When Al5 Ni1 Ru4 in C2/m is calculated with DFT (PBEsol), the average volume per atom is 12.9 Å^3/atom.
When Cd4 S5 Zn1 in R3m is calculated with hybrid DFT (HSE06), the E_form is -0.80 eV atom⁻¹.
When the Cu2 Ru1 Y4 Zn1 (112̄0) surface in R3̄m (slab thickness = 12.2 Å) is calculated with DFT (PBEsol), the workfunction is 3.31 eV.
When a Re atom occupying a Pd lattice site (RePd) (site 1 of 2) in TiAl3-type TaPd₃ (1 of 27 replaced) is calculated with DFT (r2SCAN), the cell length a is 3.892 Å, the c-axis lattice parameter is 8.033 Å, the average of the 12 shortest interatomic distances from the doping site is 2.766 Å and the volume change per atom is 0.209 %.
When a neutral Se monovacancy (VSe) (next to 3 Cd and 1 Pb) in Cd3 Pb1 Se3 Te1 in Pmm2 (32-atom host supercell) is calculated with hybrid DFT (HSE06), the average outward displacement of the defect's nearest neighbors is -0.464 Å and the largest atomic shift in the host crystal is 0.835 Å.
When the zinc hexafluorostannate (101̄0) surface in R3̄ (slab thickness = 7.6 Å) is calculated with DFT (PBEsol), the calculated Eg (direct) is 2.190 eV.
When the Hg1 Na1 (001) surface in Cmcm (slab thickness = 5.1 Å) is calculated with PET-OMat-S (machine-learned potential), the surface formation energy is 0.24 J/m^2.
We ran DFT (r2SCAN) on a Cd atom occupying a Mg lattice site (CdMg) in Ba2 Bi1 Mg1 O6 in Fm3̄m (1 of 4 replaced) and found that its cell length a is 8.400 Å, its average of the 6 shortest interatomic distances from the doping site is 2.161 Å and its volume change per atom is 2.009 %.
We ran DFT (r2SCAN) on Ge2 Ti3 Zr1 in Fmm2 and found that its cell length a is 5.304 Å, its unit cell dimension b is 5.305 Å, its c-axis lattice parameter is 14.68 Å, its mass density is 6.114 g cm⁻³, its mean nearest-neighbour (NN) spacing is 2.697 Å and its mean bond length at the Zr site for 5-fold coordination is 2.736 Å.
We ran DFT (PBEsol) on the (11-20) surface of Cu3Al4 in R3m (4.1 Å film) (remark: doubtful: the cells may differ in a second way, such as a distortion that only some of them made, so their differences needn't come from the stated change) and found that its workfunction is 4.49 eV.
When the P1 Sr2 (112̄0) surface in R3̄m (slab thickness = 8.8 Å) is calculated with DFT (r2SCAN), the surface formation energy is 0.61 J/m^2.
When a Br atom occupying a S lattice site (BrS) in Cs2 I5 S1 Ta1 in I4mm (1 of 4 replaced) is calculated with hybrid DFT (HSE06), the calculated gap between the highest occupied and lowest unoccupied levels is 1.013 eV, the net spin magnetization integrated over the cell is 1 Bohr magnetons and the largest atomic spin magnetic moment is 0.721 Bohr magnetons.
When Mg substituting for Si in β-MoSi2 in P6222 (1 in 18) is calculated with PET-OMat-S (machine-learned potential), the substitution energy E_sub is 0.73 eV.
We ran DFT (r2SCAN) on the Cr2 V1 (010) surface in Cmcm (slab thickness = 12.2 Å) and found that its surface formation energy is 3.26 J/m^2.
We ran MS1 on a N atom occupying an O lattice site (NO) (6-fold site) in actinium(III) oxide in P3̄m1 (1 of 27 replaced) (remark: doubtful: it includes the strain energy of another functional's geometry) and found that its substitution energy E_sub is 5.10 eV.
We ran rev-vdW-DF2 on a neutral W monovacancy (VW) (next to 6 Se) in Se6 Ta1 Te2 W3 in P6̄m2 (36-atom host supercell) and found that its D(E) averaged from about 0.4 eV below to about 0.4 eV above EF is 0.552 states/eV per atom.
We ran DFT (r2SCAN) on the MgZn2-type Mg₂Eu (101̄0) surface (slab thickness = 5.4 Å) and found that its workfunction is 2.89 eV.
When Hf5 Ni1 Ru4 in P4/mmm is calculated with DFT-LDA (remark: doubtful: it includes the strain energy of another functional's geometry), the E_form is -0.67 eV atom⁻¹.
We ran TM on BaLaPd2P2 in P-3m1 (remark: doubtful: it includes the strain energy of another functional's geometry) and found that its E_form is -1.14 eV atom⁻¹.
We ran SevenNet-l3i5 (machine-learned potential) on a neutral B interstitial in LaY2InO in P4/mmm (30-atom cell, from the pure elements) and found that its ΔEf is 1.08 eV.
We ran hybrid DFT (HSE06) on a neutral Mo monovacancy (VMo) in Mo1 Nb2 Ta1 W4 in Pmmm (32-atom host supercell, chemical potentials taken from the elemental phases) (remark: doubtful: it includes the strain energy of another functional's geometry) and found that its ΔEf is 4.16 eV.
We ran BEEF-vdW on the elpasolite-type Cs₂NaAlF₆ (110) surface (slab thickness = 6.1 Å) and found that its E_vac − E_CBM is 2.38 eV.
When YF3 in Pm-3m is calculated with DFT (PBEsol), the average high-frequency dielectric constant is 1.984, the isotropically averaged refractive index n(λ → ∞) is 1.409 and the optical anisotropy Δn (ne − no) is 0.000. In experiments on YF3 (Pnma), the electronic permittivity is 2.289 (along a, 295 K, polarized infrared reflectance) and the refractive index is 1.46 (at 2500 nm).
When Ga2 Y1 Zn2 in P4/nmm is calculated with DFT (r2SCAN), the calculated bandgap is 0.00 eV.